First-principles data

formula  symmetry  system  functional  remark  average volume per atom [Å³ per atom]  expt.
C18H4Cl4As4S4  P-1  at 0.5 GPa  HSE06+D3(BJ)  -  15  -
InAl4N2As3  I-4m2  -  DFT-r2SCAN  -  18  -
Zr2Pt2GaBi  I-42d  -  r²SCAN+D3(BJ)-ATM  -  21  -
Zr6Co4AgAu  I4/mmm  +0.5% [001] uniaxial strain  PET-MAD-S 1.6 (machine-learned potential)  -  17  -
LaYMn4Si4  Cmmm  -  HISS  doubtful  19  -
ScSi2  P6/mmm  -  DFT (LDA)  -  16  volume = 15.02 Å³/atom (diffraction)
Cs4RuO4  C2/m  -  MACE-MPA-0 (machine-learned potential)  -  26  -
ordered Sc0.25Al0.75N  Amm2  C2 site ordering  DFT-HSE06  -  11  -
ordered Ba0.5Sr0.5O  P4/mmm  -  DFT-PBEsol  -  19  -
Ag7Zn3  C2/m  -  DFT-PBEsol  -  16  -
Nb4CrOsB4  P4/m  -  rev-vdW-DF2  -  12  -
CdHg2Te3  Cmc21  -  DFT-r2SCAN  -  36  -
PbO2  I41/amd  -  DFT (LDA)  -  16  PbO2 (P42/mnm): volume = 13.88 Å³/atom (diffraction)
Al2Ge3  Fmmm  -  HSE12s  -  18  -
Fe2Co  Cmcm  -  DFT-PBEsol  -  11  -
MgSc2O4  Cmce  -  vdW-DF2  -  13  -